HfSi2O6 in C222
functional: PET-OMat-S (machine-learned potential)
volume: 17.2 A^3/atom

CdCl2 in R-3m
functional: PBE+D3(BJ)
volume: 25.2 A^3/atom
measured: volume = 24.94 Å³/atom (diffraction)

BiIn2Br in Imm2, +0.75% biaxial strain in the (001) plane
functional: PBEsol
volume: 30.3 A^3/atom

Ca3S2Se in P-6m2
functional: SCAN
volume: 24.4 A^3/atom

Cu3Co3FeNb in P-4m2, -2.4% uniaxial strain along [001]
functional: PET-OMat-S (machine-learned potential)
volume: 12.0 A^3/atom

cubic perovskite MoBaO3 in Pm-3m, +1% biaxial strain in the (110) plane
functional: PBEsol
volume: 13.1 A^3/atom

SrLaCuO4 in I4mm, +3% biaxial strain in the (001) plane
functional: PET-MAD-S 1.6 (machine-learned potential)
volume: 13.4 A^3/atom

ordered In0.25Ga0.75Te0.5Se0.5 in P3m1, -4.5% biaxial strain in the (0001) plane
functional: PET-OMat-S+D3(BJ) (machine-learned potential)
volume: 26.5 A^3/atom

Mo3Ta in Pmma
functional: PBE
volume: 16.3 A^3/atom

RuSrO3 in I4/mcm
functional: RPBE
volume: 12.8 A^3/atom
measured: RuSrO3 (Pnma): volume = 12.08 Å³/atom (diffraction)

VInTe3 in P3m1, -1% biaxial strain in the (0001) plane
functional: PBE+D3(BJ)
volume: 29.0 A^3/atom

Ni3Fe in R-3m, -0.5% biaxial strain in the (11-20) plane
functional: EAM (force field)
volume: 10.7 A^3/atom
measured: unstrained Ni3Fe (Pm-3m): volume = 11.14 Å³/atom (diffraction)

TaWSi2C4 in P3m1, -0.8% biaxial strain in the (0001) plane
functional: PET-OMat-S (machine-learned potential)
volume: 11.9 A^3/atom

ordered Sn0.25Ge0.75S in C2/m, -1% biaxial strain in the (001) plane
functional: PBEsol
volume: 19.9 A^3/atom

AlBiO3 in R3m, -2.4% biaxial strain in the (0001) plane
functional: LDA
volume: 10.2 A^3/atom

ordered Sn0.75Ge0.25O2 in C2/m, +3% biaxial strain in the (001) plane
functional: PBEsol
volume: 11.7 A^3/atom

cubic PdSe2, +1.5% biaxial strain in the (010) plane
functional: r²SCAN+rVV10
volume: 20.2 A^3/atom
measured: unstrained PdSe2 (Pbca): volume = 21.20 Å³/atom (diffraction)

ordered Ga0.5Al0.5Sb in P-4m2
functional: PET-MAD-S 1.6 (machine-learned potential)
volume: 29.2 A^3/atom

BaSrZr2O6 in P4/mmm, at 3 GPa
functional: rigid-ion Morse (force field)
volume: 14.3 A^3/atom

Sn2Cu3Ni3 in Pmm2
functional: LDA
volume: 12.7 A^3/atom

MnCuMg14O16 in P4/mmm, -1.6% biaxial strain in the (001) plane
functional: MACE-MPA-0 (machine-learned potential)
volume: 9.6 A^3/atom

MgGeO2I2 in Pmm2
functional: LDA
volume: 19.9 A^3/atom

Ti3Zr2Ba2O12 in R-3, +4.5% uniaxial strain along [11-20]
functional: SevenNet-l3i5+D3(BJ) (machine-learned potential)
volume: 13.0 A^3/atom

FeHg3Al9Si5 in P-62m
functional: PBE
volume: 17.9 A^3/atom

W3GeSi5 in Fmm2, -1% uniaxial strain along [001]
functional: WC
volume: 13.7 A^3/atom

Cr2WTiC2 in P4mm
functional: PET-MAD-S 1.6 (machine-learned potential)
volume: 10.8 A^3/atom

ilmenite-type MgGeO3 in R-3
functional: MACE-MPA-0 (machine-learned potential)
volume: 10.1 A^3/atom
measured: volume = 9.67 Å³/atom (diffraction)

rutile TiO2, -1% biaxial strain in the (001) plane
functional: LDA
volume: 9.9 A^3/atom
measured: unstrained TiO2 (P42/mnm): volume = 10.41 Å³/atom (diffraction)

ordered InP0.25As0.5Sb0.25 in Cm
functional: PET-MAD-S 1.6+D3(BJ) (machine-learned potential)
volume: 28.8 A^3/atom

A-site-ordered spinel Cr4InCuS8
functional: MACE-MPA-0 (machine-learned potential)
volume: 18.6 A^3/atom

ordered Hf0.5Zr0.5O2 in I41/a
functional: SevenNet-l3i5 (machine-learned potential)
volume: 11.5 A^3/atom

GaCo4Mn2Ge in R-3m
functional: MACE-MPA-0 (machine-learned potential)
volume: 11.8 A^3/atom